Simulation summary

Task: estimate the r²SCAN result for LuMn₂C₂ [P-3m1, No. 164].
Answer: net spin moment 0.00 Bohr magnetons per atom

Q: What does r²SCAN give for CoIn₃ [P4₂/mnm, No. 136]?
A: The mass per unit volume is 8.17 g cm⁻³, the atomization energy per atom is 2.99 eV atom⁻¹ and the DOS(EF) is 0.23 per eV per atom.

Task: estimate the r²SCAN result for LiCo₄O₈ [F-43m, No. 216].
Answer: mass per unit volume 4.97 g cm⁻³, energy relative to the most stable decomposition products 56 meV/atom, atomization energy per atom 4.60 eV atom⁻¹ and DOS(EF) 0.55 per eV per atom

Q: What does PBE0 give for Li₂BeOF₂ [R3m, No. 160]?
A: The calculated minimum vertical gap between the valence and conduction bands is 10.28 eV, the mass per unit volume is 2.83 g cm⁻³ and the energy relative to the most stable decomposition products is 39 meV/atom.

Q: What does PBE give for RbGaTe₂ [I4/mcm, No. 140]?
A: The enthalpy of formation is -0.69 eV atom⁻¹.

Q: What does HSE06 give for TlHg₄F₅ [P4/nmm, No. 129]?
A: The calculated minimum vertical gap between the valence and conduction bands is 3.41 eV.

Task: estimate the HSE06 result for MnTiF₅ [P-1, No. 2].
Answer: calculated minimum vertical gap between the valence and conduction bands 3.41 eV

Task: estimate the PBE result for Gd₃GaS₆ [P2₁/c, No. 14].
Answer: enthalpy of formation -1.65 eV atom⁻¹

Q: What does HSE06 give for Ba2OSe [R-3m]?
A: The calculated band gap is 2.64 eV.

Q: What does r2SCAN+U give for CrF₃ (chromic fluoride) [Pnma, No. 62]?
A: The weak ferromagnetic magnetization μ_0M is 36.6 mT.

Q: What does r²SCAN give for RbMo3O8 [P-3m1]?
A: The enthalpy of formation is -2.14 eV atom⁻¹.

Task: estimate the r²SCAN result for RbMn₂Cl₂F₅ [I4/mmm, No. 139].
Answer: net spin moment 0.80 Bohr magnetons per atom

Task: estimate the r2SCAN+U+rVV10 result for NiSi(OH)6 [R3].
Answer: mass per unit volume 3.30 g cm⁻³ and energy relative to the most stable decomposition products 38 meV/atom

Q: What does r2SCAN+rVV10 give for K₄V₅O₁₄ [C2, No. 5]?
A: The enthalpy of formation is -2.55 eV atom⁻¹.

Task: estimate the r2SCAN+rVV10 result for ordered RbI₀.₇₅Br₀.₂₅ [Pm-3m, No. 221].
Answer: enthalpy of formation -1.77 eV atom⁻¹

Q: What does r2SCAN+U give for CoP₄O₁₁ (cobalt ultraphosphate) [P2₁/c, No. 14]?
A: The cell volume per atom is 13.1 Å³ per atom.
As measured, it has a volume of 12.88 Å³/atom (diffraction).

Task: estimate the r2SCAN+U result for VO (vanadium(II) oxide) [Pmmn, No. 59].
Answer: magnetisation μ0M 0.00 T and ferromagnetic stabilization energy relative to the lowest competing magnetic order -329.4 meV per magnetic atom

Task: estimate the PBE result for CsKSe [R-3m, No. 166].
Answer: enthalpy of formation -1.08 eV atom⁻¹

Task: estimate the HSE06 result for TiVF6 [Fm-3m].
Answer: largest atomic magnetic moment 2.21 μ_B, magnetisation μ0M 0.00 T and ferromagnetic stabilization energy relative to the lowest competing magnetic order -6 meV per magnetic atom

Q: What does r2SCAN+rVV10 give for VClF3 [Aea2]?
A: The calculated minimum vertical gap between the valence and conduction bands is 1.28 eV.

Task: estimate the r²SCAN result for MoTc [Pm-3m, No. 221].
Answer: shear modulus 108 GPa and Young's modulus (Y) 290 GPa

Q: What does HSE06 give for GeF₂ (germanium(II) fluoride) [Pnma, No. 62]?
A: The calculated band gap is 5.70 eV.

Task: estimate the PBEsol+DMFT at 600 K result for pyroxene SrCoGe₂O₆.
Answer: smaller of the magnetic-ion shares of the valence and conduction band edge states in DMFT, taken as 0 when no gap exists or a wide band sets it 6 % and DMFT lasting moment m averaged over the Co sites 2.9 μ_B

Q: What does r2SCAN+rVV10 give for TaNi2Be [Fm-3m]?
A: The net spin moment is 0.00 Bohr magnetons per atom.

Q: What does r2SCAN+rVV10 give for CsTl₂SbF₆ [P-1, No. 2]?
A: The net spin moment is 0.00 Bohr magnetons per atom.

Q: What does PBE give for L12 ZrRh₃?
A: The net spin moment is 0.00 Bohr magnetons per atom.

Q: What does r²SCAN give for La₂AgRuO₆ [Pnnm, No. 58]?
A: The mass per unit volume is 6.36 g cm⁻³ and the atomization energy per atom is 5.69 eV atom⁻¹.

Task: estimate the r²SCAN result for K₂Cu₃O₆ [C2/m, No. 12].
Answer: calculated band gap 0.00 eV

Task: estimate the r²SCAN result for Ba₃Ga₂Sn₂ [Immm, No. 71].
Answer: enthalpy of formation -0.74 eV atom⁻¹

Q: What does r2SCAN+U give for KNaMg2F6 [Fm-3m]?
A: The net spin moment is 0.00 Bohr magnetons per atom.

Q: What does r2SCAN+U give for YbCrTeO₆ [P2₁2₁2, No. 18]?
A: The largest atomic magnetic moment is 2.48 μ_B, the magnetisation μ0M is 0.00 T and the ferromagnetic stabilization energy relative to the lowest competing magnetic order is -6.4 meV per magnetic atom.

Q: What does r2SCAN+rVV10 give for LiBC₂ [Amm2, No. 38]?
A: The calculated band gap is 0.00 eV.